Q: What does r²SCAN give for the (010) surface of Rb2ZnBr4 [P21/m]?
A: The specific surface energy is 0.11 J/m².

Q: What does DFT-LDA give for Tl3VO4 [I-43m]?
A: The magnetic moment per atom is 0.00 μ_B/atom.

Task: estimate the r2SCAN+rVV10 result for the (1 0 0) surface plane of Cs₂In₂Se₆Si [I4/mcm].
Answer: specific surface energy 0.21 J/m²

Q: What does r²SCAN give for Bi₂Hf₃Rh₂ [I4/mmm]?
A: The formation enthalpy is -0.57 eV/atom.

As measured, Dy2O3 (Ia-3) has a volume of 15.01 Å³/atom (diffraction).
Q: What does r2SCAN+rVV10 give for A-type Dy₂O₃?
A: The V/N is 13.3 A^3/atom.

Q: What does r²SCAN give for Ca₂GaGe₄NiY₄ [P2₁/m]?
A: The formation enthalpy is -0.77 eV/atom.

Q: What does HSE give for SrLaCuSe3 [Pnma]?
A: The calculated electronic band gap is 2.08 eV.

Task: estimate the r2SCAN+U result for CoVO4 [Pnma].
Answer: V/N 10.5 A^3/atom

Task: estimate the r²SCAN result for Hᵢ in BeNi₂Si₂ [P-3m1].
Answer: interstitial hydrogen binding energy -1.31 eV, ΔV on adding one H atom 2.7 Å3 and change in total cell magnetisation on addition of one hydrogen atom 0.00 Bohr magnetons

Q: What does r²SCAN give for AgAl₆B₆₀La₁₁ [P4/mmm]?
A: The V/N is 11.2 A^3/atom.

Q: What does RPBE give for the (0001) surface of Li5Si2 [R-3m] (remark: on (0001), N next to Li, H to Li and Si)?
A: The Ea(NH₃(g) dissociative adsorption, RPBE) is 0.43 eV, the dissociation barrier of adsorbed NH₃ (RPBE) is 0.97 eV, the DFT-RPBE transition state energy for dissociative chemisorption of NH₃ is 0.43 eV and the RPBE energy of NH₃ fragments coadsorbed on neighboring sites is -0.93 eV.

Q: What does r2SCAN+U+rVV10 give for CuO₄Re [Pbcn]?
A: The V/N is 11.6 A^3/atom.

Task: estimate the r²SCAN result for the (1 1 1) surface plane of Cu₂NiSi [I-4m2] (nonmagnetic calculation).
Answer: work function Φ 4.73 eV

Task: estimate the r²SCAN result for Ac₅Ca₁₀I₂₀NP₄ [P1].
Answer: V/N 39.6 A^3/atom

Task: estimate the r²SCAN result for B₉Cr₂P₁₃ [P3m1].
Answer: V/N 12.4 A^3/atom

Task: estimate the r2SCAN+rVV10 result for interstitial H in SrAg2Si2 [I4/mmm].
Answer: interstitial hydrogen binding energy -0.39 eV, ΔV on adding one H atom 4.9 Å3 and change in total cell magnetisation on addition of one hydrogen atom 0.00 Bohr magnetons